First-principles data

* rhombohedral FrRb2Ag3As2 in #166: PBEsol V/N 29.9 Å³ per atom
* trigonal Be8Se7O in #156: r2SCAN V/N 15.7 Å³ per atom
* rhombohedral ordered In0.8Al0.2N in #160, ε_[1-100] = -3%, uniaxial: r2SCAN V/N 14.4 Å³ per atom
* rhombohedral ordered AlP0.4As0.4Sb0.2 in #160: PBEsol V/N 23.0 Å³ per atom
* hexagonal MoRu7 in #187: optB86b-vdW V/N 13.7 Å³ per atom
* trigonal Ba2SrTe3 in #164: HSE06 V/N 41.6 Å³ per atom
* orthorhombic NbPSe in #71: SevenNet-0 (machine-learned potential) V/N 18.2 Å³ per atom; vs experiment: volume 17.15 Å³/atom (diffraction)
* Mg3HgS4 in P-43m, -0.75% uniaxial strain along [001]: MS0 V/N 23.3 Å³ per atom
* monoclinic SnSi3Ge3C in #8: HSE06 V/N 19.5 Å³ per atom
* tetragonal RbHCl2 in #140: r2SCAN V/N 26.3 Å³ per atom
* tetragonal YCuS2 in #113: r2SCAN V/N 20.5 Å³ per atom; vs experiment: YCuS2 (Pnma): volume 21.06 Å³/atom (diffraction)
* KY2NbO6 in C2/m: r2SCAN V/N 13.9 Å³ per atom
* Ta2Ti2C3 in R3m: PET-MAD-S 1.6 (machine-learned potential) V/N 11.9 Å³ per atom
* orthorhombic K2LiI2Br in #71: PBEsol V/N 35.2 Å³ per atom
* CaF2 in Fm-3m, -0.75% uniaxial strain along [110]: r2SCAN V/N 13.4 Å³ per atom; vs experiment: unstrained CaF2 (Fm-3m): volume 13.59 Å³/atom (diffraction)
* cubic Sc3SnO in #221: MACE-MPA-0 (machine-learned potential) V/N 18.2 Å³ per atom